First-principles data

ordered PbSe0.5Te0.5 (#141)
functional: HISS
computed band gap: 0.91 eV
lab value: PbSe0.5Te0.5 (alloy, Fm-3m): band gap = 0.3 eV (300 K, optical gap)

NaCdP (F-43m)
functional: WC
volume per atom: 21.4 A^3/atom

TaPt2S3Se3 (P3m1), neutral Pt vacancy (site 2 of 2), 36-atom cell, from the pure elements
functional: optB88-vdW
remark: doubtful: it includes the strain energy of another functional's geometry
energy of formation: 3.35 eV

NiNbP2 (#194), (11-20) slab, 8.4 Å thick film
functional: PET-OMat-S (machine-learned potential)
surface energy per unit area: 1.72 J/m²